crystal & space group & system & method & remark & calculated E$_g$ [eV] & measured \\
\hline
2H-SiC & P6$_3$mc & under 10 GPa & DFT-PBEsol & - & 2.05 & SiC (2H, P63mc) at ambient pressure: band gap 3.3 eV \\
2H-CuYO2 & P63/mmc & - & r2SCANh & - & 3.75 & CuYO2 (phase not stated): optical gap 3.5 eV \\
alpha-Mg$_3$Sb$_2$ & - & - & DFT-PBE & doubtful: the gap is so narrow that the bands may be crossed or inverted & 0.10 & band gap 0.82 eV (hexagonal) \\
inverse perovskite InSc$_3$N & - & - & DFT-PBE & - & 0.00 & - \\
ZnNaAs & P4/nmm & (001) biaxial strain, ε = -0.75% & HSE06@PBE & - & 1.23 & - \\
ordered In$_{0.5}$Al$_{0.5}$N & P3m1 & (0001) biaxial strain, ε = +0.8% & AM05 & - & 1.04 & In0.5Al0.5N (alloy, wurtzite, P63mc): optical gap 2.56 eV (film, sputtered on sapphire, degenerate n-type 10^20-10^21 cm-3, Burstein-Moss shifted) \\
PtS & P4$_2$/mmc & under uniaxial strain of -2.25% in the [001] direction & DFT-PBE & - & 0.48 & unstrained PtS (P42/mmc): optical gap 0.8 eV (298 K) \\
BeTa$_2$ & I4/mcm & - & DFT-PBE & - & 0.00 & - \\
NbTiB & P3m1 & using the TiNbC cell parameters & DFT-PBE & - & 0.00 & - \\
KO$_3$Br & R3m & (0001) biaxial strain, ε = +1.2% & DFT-HSE06 & doubtful: the step to a band edge, which was taken from another method's bands, may not hold here & 5.20 & - \\
loellingite FeAs$_2$ & - & under 5 GPa & rev-vdW-DF2 & - & 0.32 & FeAs2 (marcasite/loellingite type, Pnnm) at ambient pressure: band gap 0.2 eV (300 to 550 K, thermal gap, from slope Eg/2kT, resistivity vs temperature) \\
rock-salt MgSe & Fm$\bar{3}$m & - & PBE0@PBE & - & 3.39 & MgSe (zinc blende, F-43m): band gap 4.05 eV (300 K) \\
NiLiBC & P4/nmm & using the YNiBC cell parameters & DFT-r2SCAN & - & 0.00 & - \\
B1 KH & - & - & DFT-HSE06 & - & 4.56 & - \\
VTa$_2$N$_3$ & P$\bar{6}$m2 & - & DFT (LDA) & - & 0.00 & - \\
zinc-blende GaP & F-43m & +0.8% biaxial strain in the (001) plane & GW (G₀W₀@LDA) & - & 2.11 & unstrained GaP (sphalerite, F-43m): band gap 2.24 eV (298 K) \\
ScAlN2 & R-3m & - & DFT-PBEsol & - & 0.45 & - \\
InBN2 & P-4m2 & - & DFT-HSE06 & - & 2.04 & - \\
GeO$_2$ & P4$_2$/mnm & using the OsO$_2$ cell parameters & DFT-PBEsol & - & 0.00 & unstrained GeO2 (rutile, P42/mnm): band gap 4.6 eV (single crystal, spectroscopic ellipsometry) \\
Al$_4$OsRu & Cmmm & - & DFT (LDA) & - & 0.00 & - \\
Al$_2$RhMo & P4/mmm & - & DFT-r2SCAN & - & 0.00 & - \\
CdTe & - & under uniaxial strain of +2.4% in the [110] direction & DFT-HSE06 & - & 1.48 & unstrained CdTe (F-43m): band gap 1.56 eV (0 K) \\
antifluorite K$_2$Se & Fm$\bar{3}$m & - & GLLB-SC & - & 5.54 & - \\
hieratite (K$_2$SiF$_6$) & - & - & optB86b-vdW & - & 7.63 & optical gap 9.6 eV (powder, 7.3 K, exciton peak in synchrotron VUV luminescence excitation spectrum) \\